Computed values

rhombohedral SnB$_{2}$TiO$_{6}$ (space group No. 148)
functional: hybrid DFT (HSE06)
calculated band gap E$_{g}$: 3.17 eV

monoclinic intermetallic CuMgBi (space group No. 12)
functional: PET-OMat-S (machine-learned potential)
minimum optical phonon frequency ω$_{min}$ at the Γ point (imaginary modes negative): 39.55 cm⁻¹

orthorhombic intermetallic AuSn$_{2}$ (space group No. 58)
functional: DFT (r2SCAN)
formation enthalpy: -0.10 eV/atom
experimental value: AuSn2 (ε, Pbca): formation enthalpy = -42.43 kJ/mol, or -0.1466 eV/atom (273 K)

rhombohedral ordered Ba$_{0.8}$Sr$_{0.2}$Te (space group No. 166)
functional: DFT-PBEsol
minimum optical phonon frequency ω$_{min}$ at the Γ point (imaginary modes negative): 36.15 cm⁻¹
relative permittivity ε$_{r}$ (electronic contribution, averaged over directions): 6.272
direction-averaged n(0): 2.504

orthorhombic intermetallic YZn$_{3}$Co$_{2}$ (space group No. 65)
functional: hybrid DFT (HSE06)
remark: without LO-TO splitting
highest optical phonon frequency at Γ: 278 cm⁻¹

monoclinic scandium indium selenide (ScInSe$_{3}$) (space group No. 11)
functional: hybrid DFT (HSE06)
calculated lowest direct band-gap energy E$_{dir}$: 2.059 eV

half-Heusler SnIrNb
functional: PET-OMAD-S (machine-learned potential)
G$_{VRH}$: 60.62 GPa
Young's modulus (Voigt–Reuss–Hill average): 163.5 GPa
elastic modulus C$_{11}$: 255.4 GPa
elastic modulus C$_{12}$: 141.6 GPa
elastic modulus C$_{44}$: 63.22 GPa
isotropic Poisson ratio (VRH): 0.348

orthorhombic strontium hafnium oxide (SrHfO$_{3}$) (space group No. 63), biaxially strained by +1.5% in the (001) plane
functional: DFT (r2SCAN)
average volume per atom: 13.8 Å³ per atom

Janus SnSSe (space group No. 156), uniaxial strain ε = +1% along [11-20]
functional: rev-vdW-DF2
calculated band gap E$_{g}$: 0.68 eV
experimental value: SnSSe (alloy, P-3m1): band gap = 1.59 eV (nanostructure, diffuse reflectance)

trigonal rubidium tin chloride (Rb$_{2}$SnCl$_{6}$) (space group No. 164)
functional: LAK
remark: doubtful: it includes the strain energy of another functional's geometry
formation enthalpy: -1.81 eV/atom
experimental value: Rb2SnCl6 (Fm-3m): formation enthalpy = -1529 kJ/mol (single crystal, 298 K)

CoSn2 (space group Fm-3m), +0.5% biaxial strain in the (001) plane
functional: WC
average volume per atom: 19.3 Å³ per atom
experimental value: unstrained CoSn2 (I4/mcm): volume = 18.42 Å³/atom (diffraction)

orthorhombic intermetallic AuInSn (space group No. 31)
functional: DFT (LDA)
average volume per atom: 23.2 Å³ per atom

rhombohedral gold copper fluoride (AuCuF$_{6}$) (space group No. 148)
functional: DFT (r2SCAN)
remark: without LO-TO splitting
highest optical phonon frequency at Γ: 556 cm⁻¹

rhombohedral Al$_{5}$In$_{2}$P$_{3}$As$_{4}$ (space group No. 160)
functional: PET-OMAD-S (machine-learned potential)
bulk elastic modulus: 69 GPa

tetragonal scandium chromium nitride (Sc$_{2}$CrN$_{3}$) (space group No. 139)
functional: hybrid DFT (HSE06)
remark: not the ground state; without LO-TO splitting
highest optical phonon frequency at Γ: 657 cm⁻¹

Ta10AgAu (space group C2/m)
functional: DFT (LDA)
electronic density of states near the Fermi level (within about 0.4 eV): 0.963 states/eV per atom